Computed values

At the PBEsol level, zircon-type O4PSc shows a unit-cell parameter a of 6.585 Å, a unit-cell parameter c of 5.787 Å, a D_calc of 3.704 g/cc and an average nearest-neighbor distance of 1.646 Å. As measured, it has a = 6.574, c = 5.791 Å (diffraction) and a density of 3.71 g/cm³ (pretulite, calculated from X-ray cell).